According to r²SCAN, rhombohedral B4Ni (10-17) [R-3m] (non-spin-polarized) has a work function of 5.46 eV.
At the r2SCAN+rVV10 level, rhombohedral GaInSSe [R3m] shows a bulk modulus of 31 GPa.
At the r²SCAN level, CrTaO4 [P-421m] shows a bulk modulus of 235 GPa. As measured, CrTaO4 (alloy, P42/mnm) has a bulk modulus of 181 GPa.
At the r2SCAN+U level, monoclinic Cu7O32PbW8 [C2] (remark: the magnetic order is undecided) shows a net moment of 0.02 μB per atom.
According to r2SCAN+D4, monoclinic SbTe2 [C2/m] has an energy of formation of -0.06 eV per atom.
According to r²SCAN, Pd5Te [P-62m] has an energy of formation of -0.19 eV per atom.
According to r2SCAN+rVV10, hexagonal AsCa3CuSe2 [P63/mmc] has a volume of 23.1 Å³ per atom.
At the the study of a defect in HSE06 (with r2SCAN's lattice and size correction) level, interstitial H in ZnBeTe2 [Pna21] shows a defect's donor level by HSE06, below the conduction-band bottom of 1.86 eV, a defect's acceptor level by HSE06, above the valence-band top of 0.90 eV, a defect's deepest level by HSE06, from the nearer band edge of 0.90 eV and a formation energy of interstitial H⁺ at the valence-band top, from H2 gas, by HSE06 of 1.34 eV.